| crystal | symmetry | case | theory | remark | cell volume per atom [Å3/atom] | measured |
|---|---|---|---|---|---|---|
| Ba$_{3}$ZrTi$_{2}$O$_{9}$ | P4mm | - | r²SCAN | - | 13.5 | - |
| gallium monophosphide | - | - | r²SCAN | - | 20.2 | volume 20.24 Å³/atom (diffraction) |
| Hf$_{2}$ZrSnO$_{8}$ | Cmmm | under 1.5 GPa | PET-OMat-S (machine-learned potential) | - | 12.7 | - |
| TaNbP2 | Cm | - | GGA-PBE | - | 16.0 | - |
| Mn$_{3}$PtTe$_{4}$ | C2/m | without spin polarization | GGA-PBEsol | - | 18.3 | - |
| Co$_{3}$Fe | Pm$\bar{3}$m | - | PET-OMat-S (machine-learned potential) | - | 11.1 | - |
| antifluorite dipotassium monoxide | - | - | r²SCAN | - | 21.4 | volume 22.22 Å³/atom (diffraction) |
| TaMo$_{3}$S$_{8}$ | P$\bar{6}$m2 | +1.5% (0001) biaxial strain | GFN1-xTB (tight binding) | doubtful: it relaxed to a cell whose proportions differ from the given one's by over 8% | 18.1 | - |